First-principles data

rhombohedral Ir3Te8, Se substitutional on Te (Se_Te) (4-fold site), 1/32 substitution
functional: r2SCAN+SOC
remark: doubtful: it includes the strain energy of another functional's geometry
substitution energy: 0.21 eV

tetragonal Be2SrPAs [I4mm]
functional: DFT (PBEsol)
remark: doubtful
mean electronic relative permittivity: 13.19
long-wavelength refractive index (mean over directions): 3.632

monoclinic Cu2Co2NbTa [Cm], neutral Co-on-Nb antisite (Co_Nb) (next to 3 Co, 9 Cu, 1 Nb and 3 Ta), 36-atom simulation cell
functional: r2SCAN+rVV10
density of states within about 0.4 eV of the Fermi level: 1.033 states/eV per atom

trigonal Pt3Ti2ZrSi3 [P3m1], Ga substitutional on Si (Ga_Si) (site 1 of 3), 1/12 substitution
functional: DFT-LDA
remark: doubtful: it includes the strain energy of another functional's geometry
substitution energy: 0.97 eV

SrAuP [P63/mmc], (11-20) surface, 4.3 Å film
functional: PET-OMat-S (machine-learned potential)
surface energy: 0.70 J/m2

trigonal AlCaSiH(11-20) slab [P3m1], film 10.3 angstroms in thickness
functional: DFT-LDA
ionization energy: 4.46 eV

orthorhombic Rh2Ta(001) slab [Cmcm], film 5.8 angstroms in thickness
functional: r2SCAN meta-GGA
mean distance to the nearest neighbour: 2.604 Å
distance between the film's outermost nuclei: 4.012 Å
shortest distance between two atoms: 2.576 Å

orthorhombic BiCdSr2Sb [Cmc21]
functional: HSE06 hybrid DFT
mean distance from Bi to its 2 nearest neighbours: 2.943 Å

monoclinic IrLi2I5Br [Cm]
functional: HSE06+D3(BJ)
remark: doubtful: a missing or small moment may come from starting with too little spin, or none
calculated band gap: 0.00 eV

In3Ga2P5 [I-4m2]
functional: DFT (PBEsol)
hole mass (harmonic mean over directions): 0.157 m_e
shear modulus (Hill average): 38.33 GPa
Young's modulus (Hill average): 97.84 GPa
elastic constant C11: 131.2 GPa
elastic constant C12: 30.37 GPa

tetragonal TiYMg6 [P4/mmm], neutral Ti-site vacancy (V_Ti), supercell size: 32 atoms, reference: pure elements
functional: SevenNet-l3i5 (machine-learned potential)
formation energy: 0.42 eV

In4AlP4As [Imm2], Cd substituting for In (site 3 of 4), 1 in 12
functional: DFT-LDA
remark: doubtful: it includes the strain energy of another functional's geometry
substitution energy: 1.03 eV

trigonal Ga6TeSe5 [P3m1], Hg substitutional on Ga (Hg_Ga) (site 1 of 6), 1/18 substitution
functional: r2SCAN+D3(BJ)
lattice constant a: 3.837 Å
lattice constant c: 23.92 Å
mean distance from the doped site to its 4 nearest neighbours: 2.629 Å
change in volume per atom: -0.170 %

tetragonal NiCo2Ta [I-4m2]
functional: EAM (force field)
remark: without LO-TO splitting
highest zone-center phonon frequency: 285 cm-1

gahnite (Al2ZnO4), Au substitutional on Al (Au_Al), 1/16 substitution
functional: HSE06 hybrid DFT
calculated widest gap near the Fermi level: 2.488 eV
calculated gap between filled and empty levels: 2.488 eV
net spin moment of the cell: 2 μB
largest spin moment on one atom: 0.943 μB

B3 MgTe, Ga substitutional on Mg (Ga_Mg), 1/16 substitution
functional: DFT-LDA
remark: doubtful
net spin moment of the cell: 0.499 μB
largest spin moment on one atom: 0.097 μB

monoclinic Ga3AlRu2 [C2]
functional: HSE06 hybrid DFT
mean distance from Al to its 10 nearest neighbours: 2.654 Å
mean distance from Ga to its 10 nearest neighbours: 2.655 Å

monoclinic InTlNa2S4 [P2/m], neutral Na-site vacancy (V_Na) (site 2 of 2), 32-atom simulation cell
functional: r2SCAN meta-GGA
net spin moment of the cell: 1 μB
largest spin moment on one atom: 0.085 μB

In5AlAs6 [R3], neutral As vacancy (site 4 of 4), 48-atom cell, from the pure elements
functional: DFT (PBEsol)
remark: doubtful
formation energy: 2.35 eV

ScVP2O8 [C2/m]
functional: revPBE0
largest spin moment on one atom: 1.879 μB

TaMo3Se6Te2 [Cm]
functional: rVV10
volume: 23.0 Å³/atom

chalcopyrite CuBS2, Pb substitutional on Cu (Pb_Cu), 1/8 substitution
functional: DFT-LDA
calculated widest gap near the Fermi level: 0.516 eV
calculated gap between filled and empty levels: 0.000 eV
measured: undoped CuBS2 (I-42d): band gap 3.61 eV (powder, UV-Vis diffuse reflectance)

MoCs2OF5, (100) slab, film thickness ~10 Å, {110}-oriented with respect to the parent cubic axes
functional: r2SCAN meta-GGA
net magnetic moment: 0.11 μB/atom

monoclinic Sc6Te3SeS2(010) slab [C2/m], film 11.6 angstroms in thickness
functional: DFT (PBEsol)
density of states within about 0.2 eV of the Fermi level: 0.616 states/eV per atom

triclinic Al2Sc4As5Se [P1]
functional: r2SCAN meta-GGA
density of states within about 0.4 eV of the Fermi level: 0.340 states/eV per atom
shear modulus (Hill average): 45.13 GPa
Young's modulus (Hill average): 113.2 GPa
highest zone-centre vibration of the computed cell: 296.0 cm⁻¹
energy of mixing from Sc6As5Se and Al6As5Se in the C2/m structure: 86.95 meV/atom
Poisson's ratio (Hill average): 0.254

La4B2O3N2 [Cm]
functional: PBEsol+D3(BJ)
remark: doubtful: it includes the strain energy of another functional's geometry
energy of mixing from La4B2N5 and La4B2O5 in the C2/m structure: -81.45 meV/atom

PdTiP, (001) slab, thickness: approx. 11 Å, indexing: ordered cell, substitution: Zr for outermost Ti
functional: HSE06 hybrid DFT
work function: 3.41 eV

tetragonal RhFeBaP2 [I-4m2]
functional: SevenNet-0 (machine-learned potential)
bulk modulus: 65 GPa

monoclinic Ti4Zr3HfN4 [Pm], neutral N-site vacancy (V_N) (next to 4 Ti and 2 Zr), 24-atom simulation cell
functional: HSE06 hybrid DFT
density of states within about 0.4 eV of the Fermi level: 0.419 states/eV per atom

tetragonal Nb2TiGe2 [P4/mbm]
functional: MS-PBEl
density of states within about 0.4 eV of the Fermi level: 0.390 states/eV per atom

ZrP2O6F2, neutral F-site vacancy (V_F) in a sheet, 33-atom simulation cell
functional: r2SCAN+D3(BJ)-ATM
remark: doubtful
electron affinity: 4.12 eV

tetragonal AlCu2Co2 [I4/mmm]
functional: EAM (force field)
bulk modulus: 94 GPa